DFT results

At the HSE06 level, AlBiGaP (space group Pmn21, No. 31) (remark: doubtful: it includes the strain energy of another functional's geometry) shows a ΔHf of -0.18 eV atom⁻¹. According to HSE06, Al2Ru (space group Fddd, No. 70) (+2.4% uniaxial strain parallel to [010]) has an average volume per atom of 13.8 A^3/atom. According to PET-OMat-S (machine-learned potential), MgCrRh2 (space group P4/mmm) has a ΔHf of -0.25 eV atom⁻¹. According to r2SCAN, P2ScTa (space group P4/mmm, No. 123) has a ΔHf of -1.09 eV atom⁻¹. According to SevenNet-l3i5 (machine-learned potential), Sc3Y2Ga2N7 (space group R3m) (-1.2% biaxial strain in the (0001) plane) has a strain energy per atom of 4.082 meV atom⁻¹ and an average in-plane stress (σxx + σyy)/2 (tensile > 0) of -4.594 GPa. According to HSE06, Cl6LiNaPb2 (space group R3, No. 146) has a calculated lowest direct bandgap of 5.043 eV and a median of the energy distribution of optical transitions of 7.643 eV. At the mBEEF level, Ba2PrRuO6 (space group P4/mmm) (P4/mmm order with 67% unlike pairs) shows a DOS within ~0.4 eV of EF of 0.394 states/eV per atom, a spin polarisation in the vicinity of the Fermi level of 0.64 % and a largest atomic spin magnetic moment of 1.445 μB. Experimentally, Ba2PrRuO6 (P21/c) has an ordered moment of 2.2 μB (powder, for Pr, 7 K, neutron diffraction). At the PBEsol level, N4TaTi7 (space group P3m1, No. 156) shows an average volume per atom of 12.2 A^3/atom. According to HSE06, CdO4U (space group Cmmm, No. 65) has a calculated lowest direct bandgap of 3.903 eV. At the PBEsol level, Br2Cl2K2Zn (space group I4/mmm, No. 139) (at the lattice parameters of K2CdCl2Br2) shows a calculated lowest direct bandgap of 3.015 eV. At the vdW-DF-cx level, S2Se3 (space group Cc, No. 9) shows a directional harmonic mean hole mass ⟨1/mh*⟩⁻¹ of 1.421 m_0. According to r²SCAN+rVV10, Ge2Pd7Si2 (space group P3m1, No. 156) (remark: doubtful: it includes the strain energy of another functional's geometry) has a ΔHf of -0.41 eV atom⁻¹. At the vdW-DF level, Pt6SnTi (space group P4/mmm, No. 123) shows a ΔHf of -0.59 eV atom⁻¹. At the HSE06+D3(BJ) level, O4Ru (space group C2/c, No. 15) (-2% equibiaxial strain in (100)) shows a CBM effective mass of 2.12 m_0. According to r2SCAN, Cs2Na2HfSe4 (space group C222) (on the lattice of Cs2Ag2HfSe4) has a ⟨dNN⟩ of 2.810 Å and an average nearest-neighbor distance at the 4-coordinate Na site of 2.738 Å. According to PBEsol, Fe3Ta (space group Fm-3m, No. 225) has a Poisson's ratio (Hill) of 0.326, a polycrystalline longitudinal elastic wave velocity vl of 5.575 km s⁻¹, a vt (polycrystal) of 2.833 km s⁻¹ and a θD from the mean sound velocity of 409.4 K. At the EAM (force field) level, TiCoCu (space group I4mm) (at 5 GPa) (remark: doubtful: it relaxed to a cell whose proportions differ from the given one's by over 8%) shows an average volume per atom of 12.9 A^3/atom. According to PBEsol, SnTe (space group F-43m, No. 216) has a total energy with respect to the I4/mmm structure of 287.8 meV atom⁻¹. According to PBEsol, Fe3N2 (space group I4/mmm) (spins alternating (100) planes) has a DOS within ~0.4 eV of EF of 1.135 states/eV per atom, a largest atomic spin magnetic moment of 2.123 μB and a ΔE relative to the FM-initialized calculation of 52.17 meV per Fe atom. At the r2SCAN level, 4H-CGe (-4.5% uniaxial strain parallel to [0001]) shows an a of 3.242 Å, a unit-cell edge length c of 10.10 Å, a density ρ of 6.117 g/cm³, a ⟨dNN⟩ of 1.925 Å, a minimum first-shell distance around C of 1.920 Å and a longest C bond length in the first coordination shell of 1.966 Å. According to PET-OMAD-S (machine-learned potential), As2BiSb3Y6 (space group C2/m, No. 12) (-1% equibiaxial strain in (001)) has a strain energy per atom of 1.895 meV atom⁻¹ and an average in-plane stress (σxx + σyy)/2 (tensile > 0) of -1.153 GPa. At the r2SCAN level, Ag3Cu4 (space group I4/mmm, No. 139) (-3% (001) biaxial strain, out-of-plane dimension fixed) shows a ⟨dNN⟩ of 2.540 Å, a minimum first-shell distance around Ag of 2.639 Å and a longest Ag bond length in the first coordination shell of 3.158 Å. At the HSE06 level, AlFe6Ir (space group R-3m, No. 166) shows a magnetic moment per atom of 2.27 μB/atom. According to PBEsol, O6Sr3W (space group Fm-3m, No. 225) (under 3 GPa) has an average volume per atom of 14.8 A^3/atom.